First-principles data

At the evGW@r2SCAN level, Ca$_{6}$Se$_{3}$O$_{2}$ in C2/m (ε$_{biax}$ = -1% in the (001) plane) shows a theoretical band gap of 1.57 eV. According to PBEsol0+SOC, ordered MgAs$_{0.5}$P$_{3.5}$ in P1 has a theoretical band gap of 1.61 eV. At the LDA level, δ-Cr shows a theoretical band gap of 0.00 eV. When Cr (Im-3m) is measured, the band gap is 0 eV (a metal, no gap). According to PBEsol+DMFT, Ni$_{4}$GaGe$_{3}$ in Im$\bar{3}$m has a theoretical band gap of 0.00 eV. At the HSE level, ordered Mg$_{0.5}$Cd$_{0.25}$Zn$_{0.25}$O in Pmmm shows a theoretical band gap of 2.27 eV. At the GW (G₀W₀@PBE) level, CaBiS$_{2}$Br in C2/m shows a theoretical band gap of 3.04 eV. According to r2SCAN+rVV10, W4SeTe7 in Cm (+1.6% uniaxial strain along [001]) has a theoretical band gap of 0.82 eV. According to HSE, TiSe in P-6m2 has a theoretical band gap of 0.00 eV.